Simulation summary

Li3Au [Fm-3m], neutral Li vacancy (next to 8 Li), 32-atom cell by PBEsol → density of states within about 0.4 eV of the Fermi level 0.322 states/eV per atom
GeSi3C3Sn [Cm] by PET-MAD-S 1.6 (machine-learned potential) → lowest optical phonon at the zone centre (negative if imaginary) 164.5 cm⁻¹
Sr3ZrHfTiO9 [Amm2] by LDA → hole mass (harmonic mean over directions) 1.338 m_e
CoAgAl4 [R-3m], Pd substituting for Co, 1 in 4 by r2SCAN → density of states within about 0.4 eV of the Fermi level 0.437 states/eV per atom
K4ZnCd3O6 [P1] by PBEsol → calculated band gap 0.76 eV
(001)-oriented Rb2CaH4 surface [I4/mmm], 7.3 Å thick by HSE06@PBE → electron affinity 0.67 eV
(0001)-oriented hexagonal Na3Bi surface [P6_3/mmc], 4.8 Å thick by HSEsol → calculated smallest direct gap 0.615 eV; vs lab value: Na3Bi (P63/mmc): band gap = 0.3 eV (film, 2 layers, 5 K, scanning tunnelling spectroscopy)
MgCd2SeTe2 [P3m1], (11-20) surface, 9.1 Å film by WC → calculated band gap 1.79 eV
GeO2, (001) surface slab, ca. 9 Å thick, outermost oxygen exchanged for selenium by PBE → mean distance to the nearest neighbour 1.973 Å, height between the outermost atoms 10.49 Å, distance from a replaced site to the nearest atom of the rest of the film 2.347 Å
Pd2Pt2SiGe3 [I4mm] by PBE → volume 15.9 Å³/atom
(010)-oriented α-HAlO2 surface, 7.1 Å thick by PBE → ionization energy 6.58 eV
SrInCdSb2 [P3m1] by PBEsol → density of states within about 0.4 eV of the Fermi level 0.277 states/eV per atom, elastic constant C11 51.22 GPa, elastic constant C12 56.25 GPa, elastic constant C13 24.88 GPa, elastic constant C33 46.40 GPa, elastic constant C44 24.10 GPa
ScInNb2S4Se4 [Cm], 2D form, 1 layer thick by PBE+D3(BJ) → density of states within about 0.2 eV of the Fermi level 0.177 states/eV per atom
Pb2O3 [Cmcm], (010) surface, 11.1 Å film by vdW-DF2 (remark: doubtful: it includes the strain energy of another functional's geometry) → surface energy 0.66 J/m2
CaAl2Si2 [P-3m1], (11-20) surface, 8.3 Å film by PBEsol+D3 → electron affinity 3.57 eV
(010)-oriented Al2Se3 surface [Cc], 10.0 Å thick by LDA → ionization energy 6.13 eV